Relaxed structures from a DFT study of interstitial Mg in Sb2Se3 (Pnma)

They can include metastable forms and reference structures, such as a clean host or a free molecule. Learned potentials proposed many of the starting structures, and made any amorphous part.

A periodic cell (MgSb24Se36, charge +2), relaxed in r2SCAN+rVV10:
61
Lattice="0 0 -11.609 0 -11.9659 0 -12.0115 0 0" pbc="T T T"
Sb -4.298 -4.981 -11.272
Sb -4.321 -8.985 -11.141
Sb -4.34 -0.981 -11.148
Se -10.449 -9.115 -10.902
Se -10.477 -5.007 -10.906
Se -10.459 -0.905 -10.899
Se -6.729 -5.002 -10.255
Se -6.709 -8.927 -10.053
Mg -8.423 -10.988 -10.021
Se -6.712 -1.069 -10.042
Sb -11.854 -10.981 -9.599
Sb -11.629 -7 -9.515
Sb -11.635 -3.007 -9.51
Se -3.463 -10.974 -9.363
Se -3.516 -6.981 -9.425
Se -3.519 -2.999 -9.43
Se -9.469 -7.001 -7.987
Se -9.474 -2.966 -7.986
Se -9.733 -10.963 -7.868
Sb -5.606 -10.95 -7.76
Sb -5.661 -6.929 -7.795
Sb -5.656 -3.01 -7.79
Se -0.612 -4.979 -7.34
Se -0.664 -8.919 -7.199
Se -0.668 -1.022 -7.199
Se -4.446 -8.902 -6.454
Se -4.407 -4.968 -6.452
Se -4.442 -1.017 -6.458
Sb -10.255 -4.981 -6.247
Sb -10.329 -8.867 -6.062
Sb -10.329 -1.087 -6.071
Se -7.48 -11.021 -5.305
Sb -1.752 -10.933 -5.346
Sb -1.777 -6.929 -5.279
Sb -1.782 -2.98 -5.279
Se -7.519 -6.971 -5.247
Se -7.521 -3.09 -5.248
Se -11.405 -10.955 -4.254
Se -11.387 -6.923 -4.256
Se -11.391 -3.025 -4.261
Sb -6.282 -8.987 -4.004
Sb -6.284 -1.063 -4.001
Sb -6.314 -5.021 -3.862
Se -2.514 -8.933 -3.518
Se -2.518 -0.987 -3.524
Se -2.511 -4.961 -3.45
Se -8.604 -8.939 -2.534
Se -8.61 -1.078 -2.539
Se -8.548 -5.008 -2.311
Sb -0.354 -8.922 -1.952
Sb -0.359 -0.947 -1.957
Sb -0.359 -4.93 -1.832
Se -5.357 -10.988 -1.719
Se -5.394 -7.033 -1.536
Se -5.398 -2.967 -1.531
Sb -7.834 -10.997 -1.141
Se -1.566 -10.914 -0.616
Sb -7.772 -6.972 -0.503
Se -1.523 -6.954 -0.538
Sb -7.787 -3.062 -0.519
Se -1.524 -2.901 -0.539

A periodic cell (MgSb24Se36), relaxed in r2SCAN+rVV10 with forces of up to 0.16 eV/Å left:
61
Lattice="0 0 -11.609 0 -11.9659 0 -12.0115 0 0" pbc="T T T"
Sb -4.115 -9.012 -11.261
Sb -4.112 -5 -11.183
Sb -4.171 -0.995 -11.116
Se -10.426 -9.063 -11.024
Se -10.436 -5.054 -11.014
Se -10.478 -1.077 -10.992
Se -6.533 -4.989 -10.196
Se -6.449 -8.935 -10.072
Se -6.578 -1.021 -10.143
Sb -11.82 -7.055 -9.966
Sb -11.69 -11.037 -9.7
Sb -11.712 -3.069 -9.674
Se -3.154 -6.997 -9.563
Se -3.386 -11.009 -9.361
Se -3.415 -3.006 -9.337
Se -9.515 -11.016 -8.102
Mg -5.107 -7.564 -8.137
Se -9.668 -7.095 -8.091
Se -9.529 -3.043 -8.116
Sb -5.568 -11.049 -7.686
Sb -5.581 -2.998 -7.688
Se -0.677 -9.018 -7.296
Sb -7.138 -6.023 -7.263
Se -0.735 -5.004 -7.336
Se -0.652 -1.038 -7.338
Se -4.574 -5.06 -6.469
Se -4.381 -1.021 -6.352
Se -4.418 -9.173 -6.304
Sb -10.297 -9.083 -6.27
Sb -10.332 -5.04 -6.348
Sb -10.267 -1.059 -6.332
Sb -1.75 -10.972 -5.398
Sb -1.762 -7.005 -5.407
Sb -1.768 -3.006 -5.4
Se -7.542 -11.039 -5.217
Se -7.511 -3.011 -5.134
Se -7.704 -7.029 -4.884
Se -11.393 -7.01 -4.359
Se -11.379 -3.015 -4.372
Se -11.354 -11.04 -4.341
Sb -6.302 -9.128 -3.844
Sb -6.348 -1.03 -3.793
Sb -6.315 -4.93 -3.65
Se -2.437 -9.005 -3.556
Se -2.461 -5.005 -3.563
Se -2.502 -1.023 -3.545
Se -8.468 -9.03 -2.243
Se -8.494 -4.995 -2.168
Se -8.523 -0.991 -2.226
Sb -0.186 -9.036 -2.133
Sb -0.232 -4.938 -2.119
Sb -0.326 -1.016 -2.036
Se -5.354 -3.006 -1.57
Se -5.309 -11.006 -1.507
Se -5.268 -7.012 -1.514
Se -1.376 -7 -0.787
Se -1.454 -10.948 -0.682
Se -1.486 -3.016 -0.672
Sb -7.689 -11.044 -0.456
Sb -7.629 -7.039 -0.398
Sb -7.679 -3.007 -0.373

A periodic cell (MgSb24Se36, charge +1, atomic moments summing to 0.5 μB), relaxed in r2SCAN+rVV10:
61
Lattice="0 0 -11.609 0 -11.9659 0 -12.0115 0 0" pbc="T T T"
Sb -4.108 -9.017 -11.194
Sb -4.09 -5.038 -11.217
Se -10.429 -9.078 -11.068
Sb -4.131 -0.983 -11.093
Se -10.422 -5.055 -11.045
Se -10.471 -1.082 -11.002
Se -6.48 -5.035 -10.131
Se -6.543 -1.022 -10.128
Se -6.435 -8.892 -9.984
Sb -11.812 -7.06 -10.032
Sb -11.676 -11.038 -9.698
Sb -11.697 -3.074 -9.701
Se -3.093 -7.015 -9.58
Se -3.357 -3.022 -9.352
Se -3.374 -11.008 -9.327
Se -9.498 -11.018 -8.111
Mg -5.083 -7.355 -8.139
Se -9.641 -7.11 -8.115
Se -9.533 -3.055 -8.116
Sb -5.526 -2.971 -7.806
Sb -5.59 -11.003 -7.692
Se -0.768 -5.02 -7.37
Se -0.637 -1.04 -7.362
Se -0.67 -9.022 -7.317
Sb -7.312 -5.867 -7.088
Se -4.63 -5.131 -6.525
Se -4.397 -1.031 -6.379
Sb -10.288 -9.075 -6.298
Se -4.489 -9.078 -6.345
Sb -10.424 -5.021 -6.32
Sb -10.255 -1.058 -6.344
Sb -1.741 -10.985 -5.431
Sb -1.788 -7.023 -5.432
Sb -1.789 -2.993 -5.416
Se -7.523 -11.057 -5.179
Se -7.52 -3.054 -5.102
Se -7.737 -7.038 -4.81
Se -11.362 -11.048 -4.362
Se -11.412 -7.016 -4.38
Se -11.387 -3.026 -4.407
Sb -6.276 -9.158 -3.794
Sb -6.325 -1.062 -3.801
Se -2.451 -9.019 -3.587
Se -2.478 -5.008 -3.592
Sb -6.299 -4.928 -3.564
Se -2.498 -1.033 -3.565
Sb -0.206 -9.061 -2.157
Se -8.455 -9.033 -2.212
Sb -0.244 -4.943 -2.153
Se -8.501 -1.018 -2.203
Se -8.487 -5.002 -2.124
Sb -0.336 -1.023 -2.029
Se -5.31 -11.006 -1.516
Se -5.27 -7.026 -1.486
Se -5.339 -3.018 -1.548
Se -1.379 -7.003 -0.82
Se -1.467 -10.964 -0.69
Se -1.493 -3.028 -0.681
Sb -7.691 -11.05 -0.464
Sb -7.665 -3 -0.351
Sb -7.624 -7.041 -0.344

A periodic cell (MgSb24Se36, charge +2), relaxed in r2SCAN+rVV10:
61
Lattice="0 0 -11.609 0 -11.9659 0 -12.0115 0 0" pbc="T T T"
Sb -4.296 -5.07 -11.267
Sb -4.332 -9.073 -11.134
Sb -4.306 -1.075 -11.141
Se -10.453 -9.066 -10.906
Se -10.466 -4.976 -10.906
Se -10.44 -0.868 -10.889
Se -6.727 -5.068 -10.245
Mg -8.381 -11.128 -9.998
Se -6.717 -9.005 -10.039
Se -6.682 -1.169 -10.038
Sb -11.842 -10.94 -9.594
Sb -11.623 -6.972 -9.532
Sb -11.616 -2.974 -9.491
Se -3.447 -11.046 -9.361
Se -3.517 -7.048 -9.425
Se -3.498 -3.078 -9.422
Se -9.468 -6.958 -7.986
Se -9.454 -2.931 -7.98
Se -9.716 -10.916 -7.872
Sb -5.652 -6.989 -7.781
Sb -5.636 -3.069 -7.777
Sb -5.586 -11.008 -7.748
Se -0.606 -4.932 -7.327
Se -0.655 -8.88 -7.191
Se -0.657 -0.986 -7.204
Se -4.427 -8.964 -6.452
Se -4.392 -5.035 -6.443
Se -4.422 -1.08 -6.448
Sb -10.246 -4.937 -6.242
Sb -10.314 -8.809 -6.06
Sb -10.318 -1.027 -6.076
Se -7.459 -11.078 -5.303
Sb -1.74 -10.884 -5.34
Sb -1.768 -6.879 -5.264
Sb -1.762 -2.939 -5.292
Se -7.508 -7.033 -5.242
Se -7.501 -3.148 -5.238
Se -11.392 -10.917 -4.252
Se -11.371 -6.888 -4.255
Se -11.379 -2.979 -4.256
Sb -6.272 -9.043 -3.995
Sb -6.273 -1.119 -3.982
Sb -6.302 -5.081 -3.851
Se -2.491 -8.896 -3.512
Se -2.51 -0.953 -3.524
Se -2.505 -4.918 -3.446
Se -8.589 -8.99 -2.527
Se -8.599 -1.129 -2.533
Se -8.537 -5.068 -2.306
Sb -0.352 -0.916 -1.978
Sb -0.334 -8.886 -1.924
Sb -0.35 -4.891 -1.834
Se -5.348 -11.049 -1.706
Se -5.389 -7.1 -1.525
Se -5.387 -3.03 -1.536
Sb -7.828 -11.047 -1.131
Se -1.548 -10.879 -0.611
Sb -7.765 -7.024 -0.488
Se -1.516 -6.911 -0.533
Sb -7.771 -3.123 -0.509
Se -1.506 -2.862 -0.533

A periodic cell (MgSb24Se36, charge +2), relaxed in r2SCAN+rVV10:
61
Lattice="0 0 -11.609 0 -11.9659 0 -12.0115 0 0" pbc="T T T"
Sb -4.059 -8.953 -11.234
Sb -4.242 -4.951 -11.192
Sb -4.247 -0.991 -11.197
Se -10.622 -9.029 -11.007
Se -10.524 -5.022 -10.95
Se -10.521 -1.046 -10.947
Se -6.422 -8.97 -10.095
Se -6.622 -4.992 -10.125
Se -6.626 -0.989 -10.13
Sb -11.761 -11.07 -9.562
Sb -11.773 -6.962 -9.575
Sb -11.71 -3.03 -9.591
Se -3.386 -10.974 -9.385
Se -3.388 -6.96 -9.383
Se -3.44 -2.979 -9.372
Mg -8.766 -8.985 -9.312
Se -9.561 -11.008 -8.011
Se -9.568 -6.97 -8.022
Se -9.54 -3.003 -7.999
Sb -5.547 -10.954 -7.802
Sb -5.555 -6.946 -7.799
Sb -5.614 -2.969 -7.843
Se -0.679 -8.976 -7.25
Se -0.646 -4.998 -7.269
Se -0.646 -0.997 -7.263
Se -4.422 -8.946 -6.423
Se -4.435 -4.93 -6.423
Se -4.437 -0.998 -6.423
Sb -10.368 -8.981 -6.071
Sb -10.323 -4.888 -6.114
Sb -10.317 -1.119 -6.12
Sb -1.789 -10.98 -5.387
Sb -1.794 -6.939 -5.388
Sb -1.839 -2.977 -5.302
Se -7.531 -11.009 -5.23
Se -7.527 -7.009 -5.236
Se -7.556 -3.024 -5.193
Se -11.415 -10.976 -4.288
Se -11.415 -6.974 -4.294
Se -11.362 -3 -4.335
Sb -6.363 -9.004 -3.886
Sb -6.359 -5.019 -3.869
Sb -6.359 -1.022 -3.871
Se -2.562 -8.966 -3.579
Se -2.495 -4.958 -3.525
Se -2.499 -1.006 -3.526
Se -8.547 -8.981 -2.311
Se -8.535 -4.997 -2.267
Se -8.535 -1.001 -2.265
Sb -0.389 -8.941 -2.129
Sb -0.344 -4.949 -1.876
Sb -0.349 -0.96 -1.881
Se -5.308 -10.953 -1.527
Se -5.308 -6.994 -1.529
Se -5.345 -2.993 -1.505
Sb -7.715 -11.018 -0.57
Se -1.539 -10.912 -0.637
Sb -7.716 -6.961 -0.574
Se -1.541 -6.96 -0.642
Se -1.565 -2.952 -0.585
Sb -7.697 -3.005 -0.401

A periodic cell (MgSb24Se36), relaxed in r2SCAN+rVV10:
61
Lattice="0 0 -11.609 0 -11.9659 0 -12.0115 0 0" pbc="T T T"
Sb -4.276 -9.006 -11.26
Sb -4.284 -4.981 -11.219
Sb -4.321 -1.026 -11.244
Se -10.463 -5.006 -11.014
Se -10.533 -8.957 -10.928
Se -10.355 -1.024 -10.667
Se -6.676 -8.982 -10.201
Se -6.702 -5.063 -10.159
Se -6.689 -1.034 -10.18
Sb -11.699 -6.952 -9.608
Sb -11.76 -3.115 -9.646
Se -3.536 -11.006 -9.422
Sb -11.758 -10.882 -9.437
Se -3.477 -7.011 -9.395
Se -3.583 -3.021 -9.387
Se -9.559 -10.92 -7.984
Sb -5.771 -10.887 -7.952
Se -9.554 -6.905 -8.014
Sb -5.839 -3.085 -7.981
Se -9.614 -3.015 -8.025
Sb -5.642 -6.989 -7.872
Se -0.657 -8.929 -7.357
Se -0.737 -0.977 -7.32
Se -0.73 -4.984 -7.244
Se -4.641 -1.004 -6.638
Se -4.51 -9.002 -6.499
Se -4.559 -4.957 -6.499
Sb -10.321 -8.906 -6.21
Sb -10.37 -4.954 -6.175
Sb -10.393 -0.999 -6.194
Sb -1.866 -10.913 -5.374
Sb -1.879 -2.99 -5.439
Se -7.574 -11.034 -5.261
Sb -1.841 -6.936 -5.288
Se -7.614 -3.067 -5.273
Se -7.554 -7.058 -5.226
Se -11.468 -10.935 -4.384
Se -11.453 -6.972 -4.308
Se -11.564 -2.884 -4.277
Sb -6.168 -1.066 -4.282
Sb -6.336 -9.031 -3.89
Sb -6.395 -5.04 -3.908
Se -2.879 -0.944 -3.791
Se -2.549 -8.97 -3.506
Se -2.578 -4.958 -3.546
Se -8.549 -9.031 -2.357
Se -8.588 -5.027 -2.334
Se -8.443 -1.085 -2.308
Mg -1.21 -1.267 -2.003
Sb -0.382 -4.978 -1.923
Sb -0.385 -8.972 -1.842
Se -5.307 -10.983 -1.562
Se -5.393 -7.015 -1.613
Se -5.395 -3.041 -1.52
Sb -10.83 -0.065 -1.476
Sb -7.727 -11 -0.566
Sb -7.783 -7.055 -0.58
Se -1.58 -6.94 -0.598
Se -1.513 -10.945 -0.528
Se -1.625 -3.215 -0.454
Sb -7.784 -3.102 -0.482

A periodic cell (MgSb24Se36), relaxed in r2SCAN+rVV10:
61
Lattice="0 0 -11.609 0 -11.9659 0 -12.0115 0 0" pbc="T T T"
Sb -4.289 -8.888 -11.11
Sb -4.29 -4.949 -11.107
Se -10.518 -9.009 -10.999
Se -10.497 -5.032 -11.015
Se -10.551 -1.025 -11.04
Sb -2.532 -0.92 -10.319
Se -6.67 -8.945 -10.069
Se -6.733 -0.943 -10.054
Se -6.657 -4.888 -10.036
Sb -11.737 -11.022 -9.653
Sb -11.717 -7.011 -9.696
Sb -11.729 -3.008 -9.713
Se -3.518 -6.925 -9.321
Se -3.353 -10.678 -9.04
Se -3.317 -3.135 -9.026
Se -9.549 -10.988 -8.075
Se -9.55 -6.985 -8.104
Se -9.561 -2.981 -8.093
Sb -5.715 -10.926 -7.785
Sb -5.685 -2.864 -7.81
Sb -5.739 -6.899 -7.738
Se -0.66 -8.982 -7.337
Se -0.675 -4.966 -7.323
Se -0.632 -0.989 -7.263
Se -4.599 -8.878 -6.371
Se -4.59 -4.923 -6.38
Se -4.553 -0.893 -6.361
Sb -10.297 -8.979 -6.298
Sb -10.297 -4.992 -6.31
Sb -10.254 -1.012 -6.26
Sb -1.766 -10.946 -5.398
Sb -1.798 -6.96 -5.416
Sb -1.764 -2.983 -5.41
Se -7.667 -6.958 -5.206
Se -7.62 -2.973 -5.166
Se -7.627 -10.936 -5.147
Se -11.418 -6.968 -4.367
Se -11.398 -10.943 -4.326
Se -11.4 -3 -4.335
Sb -6.452 -8.918 -3.854
Sb -6.467 -4.978 -3.846
Sb -6.461 -0.974 -3.789
Se -2.53 -8.925 -3.591
Se -2.537 -4.985 -3.594
Se -2.534 -0.981 -3.598
Se -8.588 -8.885 -2.209
Se -8.592 -4.961 -2.206
Se -8.599 -0.952 -2.176
Sb -0.334 -8.885 -2.074
Sb -0.349 -4.998 -2.07
Sb -0.347 -0.947 -2.078
Se -5.443 -10.844 -1.534
Se -5.428 -3.01 -1.526
Se -5.345 -6.907 -1.393
Se -1.564 -10.875 -0.765
Se -1.56 -6.936 -0.661
Se -1.558 -2.982 -0.742
Sb -7.8 -6.936 -0.448
Sb -7.784 -10.929 -0.34
Sb -7.78 -2.929 -0.339
Mg -4.844 -0.938 -0.167

A periodic cell (MgSb24Se36, charge +2), relaxed in r2SCAN+rVV10:
61
Lattice="0 0 -11.609 0 -11.9659 0 -12.0115 0 0" pbc="T T T"
Se -10.493 -5.181 -11.073
Sb -4.238 -4.836 -11.112
Se -10.495 -1.13 -11.078
Sb -4.248 -0.924 -11.12
Se -10.461 -9.134 -11.003
Sb -4.199 -8.88 -10.498
Se -6.624 -4.93 -10.08
Se -6.627 -0.866 -10.089
Se -6.673 -8.883 -9.912
Sb -11.652 -3.152 -9.776
Sb -11.673 -11.121 -9.677
Sb -11.651 -7.133 -9.628
Se -3.469 -2.892 -9.309
Se -3.438 -10.943 -9.097
Se -3.417 -6.841 -9.091
Se -9.499 -3.123 -8.159
Se -9.51 -11.116 -8.102
Se -9.494 -7.093 -8.085
Sb -5.702 -2.888 -7.773
Sb -5.748 -10.891 -7.616
Sb -5.736 -6.841 -7.625
Se -0.617 -9.095 -7.367
Se -0.623 -5.07 -7.351
Se -0.643 -1.157 -7.359
Se -4.503 -4.817 -6.376
Se -4.509 -0.928 -6.369
Sb -10.27 -9.145 -6.28
Se -4.554 -8.856 -6.313
Sb -10.239 -5.116 -6.313
Sb -10.244 -1.181 -6.339
Sb -1.687 -11.219 -5.554
Sb -1.69 -7.028 -5.529
Sb -1.753 -3.121 -5.371
Se -7.585 -10.965 -5.158
Se -7.583 -6.889 -5.165
Se -7.618 -2.934 -5.167
Se -11.35 -11.128 -4.414
Se -11.347 -7.059 -4.407
Se -11.388 -3.11 -4.294
Sb -6.42 -8.926 -3.865
Sb -6.372 -4.898 -3.831
Sb -6.362 -0.98 -3.828
Se -2.295 -9.096 -3.736
Se -2.536 -5.117 -3.629
Se -2.539 -1.09 -3.629
Se -8.562 -8.883 -2.254
Se -8.507 -4.892 -2.191
Se -8.502 -0.917 -2.193
Sb -0.375 -5.068 -2.106
Sb -0.388 -1.06 -2.073
Sb -0.161 -9.068 -2.025
Se -5.298 -10.931 -1.574
Mg -3.626 -8.815 -1.626
Se -5.325 -6.796 -1.574
Se -5.284 -2.898 -1.382
Se -1.561 -10.935 -0.707
Se -1.551 -7.166 -0.716
Se -1.537 -3.066 -0.703
Sb -7.689 -10.855 -0.488
Sb -7.703 -6.89 -0.468
Sb -7.71 -2.889 -0.348

A periodic cell (MgSb24Se36, charge +2), relaxed in r2SCAN+rVV10 with forces of up to 0.10 eV/Å left:
61
Lattice="0 0 -11.609 0 -11.9659 0 -12.0115 0 0" pbc="T T T"
Sb -4.296 -8.876 -11.362
Sb -4.3 -4.67 -11.375
Sb -4.229 -0.818 -11.185
Se -10.427 -9.188 -10.973
Se -10.43 -5.102 -10.955
Se -10.404 -1.182 -10.97
Se -6.639 -8.855 -10.221
Se -6.642 -4.795 -10.224
Se -6.61 -0.826 -10.123
Sb -11.597 -7.149 -9.695
Sb -11.66 -11.156 -9.63
Se -3.638 -6.798 -9.557
Sb -11.689 -3.112 -9.634
Se -3.405 -10.794 -9.447
Se -3.438 -2.838 -9.442
Se -9.486 -7.13 -8.069
Se -9.503 -11.143 -8.026
Se -9.554 -3.149 -8.009
Sb -5.572 -10.784 -7.909
Sb -5.768 -6.774 -7.855
Sb -5.609 -2.815 -7.869
Mg -2.247 -7.277 -7.516
Se -0.613 -9.257 -7.377
Se -0.714 -5.083 -7.355
Se -0.705 -1.121 -7.194
Se -4.409 -8.681 -6.527
Se -4.472 -4.857 -6.506
Se -4.449 -0.815 -6.495
Sb -10.242 -9.179 -6.276
Sb -10.34 -5.201 -6.272
Sb -10.287 -1.207 -6.18
Sb -1.73 -11.142 -5.31
Se -7.511 -10.811 -5.288
Sb -1.759 -3.084 -5.311
Se -7.537 -2.887 -5.294
Se -7.559 -6.867 -5.237
Sb -1.803 -7.084 -4.729
Se -11.353 -11.067 -4.289
Se -11.372 -3.157 -4.314
Se -11.331 -7.113 -4.153
Sb -6.39 -0.875 -3.966
Sb -6.389 -4.872 -3.903
Sb -6.405 -8.85 -3.812
Se -2.459 -1.109 -3.506
Se -2.528 -9.128 -3.296
Se -2.498 -5.024 -3.308
Se -8.549 -0.852 -2.354
Se -8.559 -8.848 -2.284
Se -8.546 -4.826 -2.304
Sb -0.228 -1.085 -1.958
Sb -0.22 -9.088 -1.854
Sb -0.178 -5.039 -1.819
Se -5.37 -10.84 -1.587
Se -5.368 -6.82 -1.592
Se -5.342 -2.791 -1.59
Se -1.465 -11.098 -0.604
Se -1.421 -7.038 -0.554
Se -1.47 -3.029 -0.599
Sb -7.752 -2.804 -0.558
Sb -7.744 -10.839 -0.499
Sb -7.724 -6.808 -0.481

A periodic cell (MgSb24Se36), relaxed in r2SCAN+rVV10 with forces of up to 0.15 eV/Å left:
61
Lattice="0 0 -11.609 0 -11.9659 0 -12.0115 0 0" pbc="T T T"
Sb -4.088 -0.956 -11.274
Sb -4.07 -4.985 -11.198
Sb -4.167 -8.986 -11.081
Se -10.457 -8.987 -10.992
Se -10.434 -5.007 -11.022
Se -10.397 -0.993 -11.044
Se -6.488 -4.961 -10.217
Se -6.575 -8.977 -10.116
Se -6.429 -1.063 -10.112
Sb -11.793 -2.984 -9.967
Sb -11.672 -10.981 -9.713
Sb -11.711 -6.987 -9.695
Se -3.142 -3.016 -9.57
Se -3.388 -10.964 -9.342
Se -3.414 -6.954 -9.323
Mg -5.161 -2.46 -8.228
Se -9.5 -10.953 -8.104
Se -9.532 -6.945 -8.131
Se -9.65 -2.904 -8.093
Sb -5.587 -10.899 -7.678
Sb -5.604 -6.942 -7.691
Se -0.65 -8.932 -7.356
Se -0.737 -4.957 -7.356
Se -0.674 -0.941 -7.283
Sb -7.121 -4.006 -7.222
Sb -10.262 -8.942 -6.353
Se -4.386 -8.938 -6.377
Sb -10.337 -4.954 -6.367
Se -4.555 -4.92 -6.432
Se -4.458 -0.865 -6.353
Sb -10.289 -0.917 -6.265
Sb -1.745 -10.926 -5.402
Sb -1.762 -6.927 -5.404
Sb -1.763 -2.917 -5.419
Se -7.514 -10.983 -5.216
Se -7.501 -7.061 -5.128
Se -7.691 -3.031 -4.863
Se -11.349 -10.894 -4.357
Se -11.375 -6.959 -4.381
Se -11.394 -2.948 -4.36
Sb -6.237 -0.932 -3.858
Sb -6.315 -9.02 -3.826
Se -2.483 -8.923 -3.551
Sb -6.295 -5.14 -3.639
Se -2.461 -4.943 -3.575
Se -2.43 -0.942 -3.555
Se -8.426 -0.967 -2.27
Se -8.487 -9.008 -2.228
Se -8.48 -5.023 -2.167
Sb -0.226 -4.978 -2.143
Sb -0.176 -0.877 -2.128
Sb -0.307 -8.897 -2.044
Se -5.331 -7.02 -1.558
Se -5.244 -2.981 -1.554
Se -5.268 -10.958 -1.507
Se -1.354 -2.908 -0.786
Se -1.442 -10.912 -0.679
Se -1.469 -6.894 -0.685
Sb -7.667 -10.94 -0.492
Sb -7.655 -7.002 -0.365
Sb -7.598 -2.969 -0.422

A periodic cell (MgSb48Se72, charge +1, atomic moments summing to 0.5 μB), relaxed in r2SCAN+rVV10:
121
Lattice="0 11.9659 11.609 0 11.9659 -11.609 -12.0115 0 11.609" pbc="T T T"
Se -0.667 10.94 -7.296
Se -0.696 14.923 -7.269
Se -4.464 11.055 -6.401
Sb -1.791 8.963 -5.356
Sb -1.762 12.939 -5.377
Sb -6.379 11.046 -3.809
Se -2.572 6.959 -3.557
Se -2.565 10.924 -3.543
Se -2.531 14.929 -3.547
Se -8.54 11.055 -2.197
Sb -0.327 18.946 -2.06
Sb -0.339 2.951 -2.044
Sb -0.388 6.99 -2.033
Sb -0.39 10.933 -1.996
Sb -0.314 14.916 -2.046
Se -5.438 8.998 -1.527
Se -5.356 12.993 -1.423
Se -5.278 16.928 -1.418
Se -1.441 16.945 -0.722
Se -1.543 4.965 -0.647
Se -1.56 8.944 -0.617
Se -1.531 12.955 -0.639
Se -1.526 20.917 -0.627
Sb -7.765 12.965 -0.466
Sb -7.769 9.014 -0.307
Sb -4.115 18.887 0.427
Sb -4.285 6.988 0.464
Sb -4.155 14.969 0.465
Se -10.49 10.968 0.641
Sb -4.224 11.05 0.568
Se -6.692 6.976 1.479
Se -6.647 10.952 1.513
Se -6.505 18.93 1.496
Se -6.469 15.077 1.692
Sb -11.679 12.963 1.997
Se -3.126 16.97 2.104
Se -3.536 5.001 2.245
Se -3.505 8.945 2.284
Se -3.45 12.922 2.343
Se -3.401 20.966 2.263
Se -9.502 8.959 3.541
Mg -5.156 16.58 3.474
Se -9.647 16.866 3.537
Se -9.507 12.946 3.566
Sb -5.685 8.953 3.845
Sb -5.558 21.037 3.78
Sb -5.705 4.986 3.867
Sb -5.676 12.923 3.95
Se -0.769 6.974 4.28
Se -0.66 10.977 4.295
Se -0.671 14.952 4.302
Se -0.662 18.913 4.278
Sb -7.264 18.194 4.604
Se -4.662 18.872 5.118
Se -4.474 3.019 5.17
Se -4.491 6.95 5.188
Se -4.474 10.874 5.224
Sb -10.291 6.959 5.324
Se -4.538 14.846 5.274
Sb -10.292 10.945 5.352
Sb -10.308 14.928 5.36
Sb -10.446 18.986 5.386
Sb -1.796 8.991 6.214
Sb -1.761 12.975 6.232
Sb -1.768 16.931 6.218
Sb -1.81 4.961 6.255
Se -7.567 1.052 6.417
Se -7.566 4.96 6.438
Se -7.577 8.893 6.456
Se -7.547 12.882 6.456
Se -7.554 21.016 6.541
Se -7.768 16.928 6.808
Se -11.408 4.975 7.282
Se -11.418 8.937 7.291
Se -11.399 12.905 7.301
Se -11.425 16.954 7.288
Sb -6.367 2.984 7.796
Sb -6.361 6.936 7.785
Sb -6.358 10.867 7.823
Sb -6.295 14.821 7.805
Se -2.534 6.991 8.047
Se -2.528 10.957 8.057
Se -2.533 14.96 8.055
Sb -6.346 19.114 8.146
Se -8.503 3.025 9.402
Se -8.492 6.912 9.421
Se -8.548 10.909 9.371
Se -8.525 14.911 9.357
Se -8.589 19.004 9.464
Sb -0.374 10.963 9.638
Se -5.351 8.968 10.103
Se -5.381 12.935 10.075
Se -5.413 16.965 10.095
Se -1.537 12.956 10.976
Sb -7.768 12.928 11.145
Sb -7.719 8.944 11.178
Sb -7.777 16.908 11.2
Sb -7.66 4.991 11.27
Sb -4.242 10.95 12.036
Sb -4.273 14.958 12.075
Se -10.497 2.981 12.221
Se -10.483 6.955 12.247
Se -10.489 10.943 12.23
Se -10.46 14.933 12.206
Se -10.47 18.947 12.229
Se -6.617 10.97 13.1
Se -6.675 14.947 13.079
Sb -11.818 4.974 13.39
Sb -11.667 12.955 13.544
Sb -11.697 8.972 13.589
Sb -11.649 16.94 13.556
Sb -11.678 20.925 13.574
Se -3.491 12.988 13.852
Se -9.5 12.965 15.138
Se -9.487 16.925 15.149
Se -9.533 8.967 15.168
Sb -5.669 12.999 15.431
Sb -10.276 10.976 16.931
Sb -10.291 14.941 16.95
Se -11.396 8.984 18.848
Se -11.392 12.959 18.914
